First-principles data

## In3Al5Sb8 (Cm), +3% biaxial strain in the (010) plane
CHGNet 0.3.0 (machine-learned potential) results
volume: 32.8 Å3/atom

## tetragonal LuPb<sub>2</sub>AsO<sub>6</sub> (P4/mmm, #123), at 10 GPa
PET-MAD-S 1.6 (machine-learned potential) results
volume: 12.5 Å3/atom

## orthorhombic MoRu<sub>2</sub>IrO<sub>8</sub> (Imm2, #44), at 10 GPa
CHGNet 0.3.0 (machine-learned potential) results
remark: doubtful: it relaxed to a cell whose proportions differ from the given one's by over 8%
volume: 10.7 Å3/atom

## cubic TaCo<sub>2</sub> (Fd-3m, #227)
r²SCAN results
remark: doubtful
volume: 12.8 Å3/atom
lab value: volume 12.59 Å³/atom (diffraction)

## tetragonal W<sub>2</sub>CuAl<sub>5</sub> (P4/mmm, #123)
GGA-PBE results
volume: 14.8 Å3/atom

## tetragonal BaMn<sub>2</sub>Al<sub>2</sub>O<sub>6</sub> (I-42m, #121)
PBE+U results
volume: 17.2 Å3/atom

## monoclinic CdZnW<sub>2</sub>O<sub>8</sub> (P2, #3), -1.2% uniaxial strain along [100]
PET-MAD-S 1.6 (machine-learned potential) results
volume: 11.7 Å3/atom

## GaTaTe4 (P2/m)
PBE+D3(BJ) results
volume: 27.2 Å3/atom

## Li2TaVO6 (C2/m)
LDA results
volume: 10.6 Å3/atom

## Sn3GeO8 (Cmmm)
GGA-PBE results
volume: 11.9 Å3/atom

## orthorhombic GeZr<sub>2</sub>O<sub>6</sub> (C222, #21)
GGA-PBEsol results
volume: 22.2 Å3/atom

## zincblende CuCl (F-43m, #216), +1% uniaxial strain along [001]
RPBE results
volume: 21.5 Å3/atom
lab value: unstrained CuCl (F-43m): volume 19.90 Å³/atom (diffraction)

## trigonal ordered In<sub>0.25</sub>Ga<sub>0.75</sub>S (P3m1, #156)
PET-MAD-S 1.6+D3(BJ) (machine-learned potential) results
volume: 22.5 Å3/atom

## cubic LuIn<sub>3</sub> (Pm-3m, #221)
GGA-PBEsol results
volume: 23.1 Å3/atom
lab value: volume 23.59 Å³/atom (diffraction)

## orthorhombic GdLaRu<sub>4</sub>Si<sub>4</sub> (Cmmm, #65), +0.5% biaxial strain in the (010) plane
MACE-MPA-0 (machine-learned potential) results
volume: 17.6 Å3/atom

## tetragonal CoPtAl<sub>2</sub> (P4/mmm, #123)
GGA-PBE results
volume: 13.3 Å3/atom

## FeCoNi (Amm2), -1.5% biaxial strain in the (001) plane
MACE-MPA-0 (machine-learned potential) results
volume: 11.2 Å3/atom

## zincblende ZnS
r²SCAN results
volume: 19.5 Å3/atom
lab value: volume 19.78 Å³/atom (diffraction)

## monoclinic TiHf<sub>2</sub>SiO<sub>8</sub> (Pm, #6)
r²SCAN results
volume: 10.7 Å3/atom

## orthorhombic Sn<sub>2</sub>ZrTiO<sub>6</sub> (Amm2, #38), +1.5% biaxial strain in the (001) plane
SevenNet-0 (machine-learned potential) results
volume: 14.6 Å3/atom

## trigonal ordered In<sub>0.75</sub>Ga<sub>0.25</sub>N (P3m1, #156)
GGA-PBE results
volume: 15.0 Å3/atom

## cubic LiMgAuSn (F-43m, #216)
SCAN results
volume: 17.5 Å3/atom
lab value: volume 16.89 Å³/atom (diffraction)

## chalcopyrite CuBSe2 (I-42d)
GGA-PBEsol results
volume: 16.6 Å3/atom

## rhombohedral LaYAl<sub>2</sub>S<sub>6</sub> (R32, #155)
GGA-PBEsol results
volume: 19.5 Å3/atom